Simulation summary

At the HSE06@PBE level, a two-dimensional crystal of monoclinic MoWS2Se2 (Cm) (number of layers: 1) shows a calculated band gap of 2.26 eV. When MoWS2Se2 (alloy, P63/mmc) is measured, the optical gap is 1.74 eV (nanostructure, UV-Vis absorbance).
At the PBE level, tetragonal Fe2Li2PAs (P4mm) shows a near-Fermi-level density of states (DOS, window half-width ≈ 0.4 eV) of 0.547 states/eV per atom, a spin polarisation near the Fermi level of -20.29 % and a maximum local spin moment of 0.228 μB.
According to PBE+D3(BJ), the neutral oxygen interstitial (O_i) in trigonal ordered In0.25Al0.75N (P3m1) (32-atom supercell, elemental reference states) (remark: doubtful: it includes the strain energy of another functional's geometry) has a defect formation enthalpy ΔHf of 0.60 eV.
According to PBEsol, the (11-20) surface of hexagonal ZnMnO2 (P-6m2) (slab thickness = 3.6 Å) (remark: not the ground state) has a work function φ of 3.51 eV.
At the LAK level, the (11-20) surface of rhombohedral ordered Hg0.8Zn0.2Se (R3m) (slab thickness = 4.3 Å) shows an ionization potential (IP) of 5.58 eV.
According to PBE, the (10-10) surface of hexagonal ZrTa2N3 (P-62m) (slab thickness = 18.3 Å) has a work function φ of 4.75 eV.
At the HSE06@PBE level, a two-dimensional crystal of monoclinic Sn2ZrS6 (C2/m) (2-layer) shows a calculated band gap of 1.89 eV.
At the PBE level, the (100) surface of Co3Ni2Si10 (C2/m) (11.0 Å film) shows a surface energy of 1.69 J/m².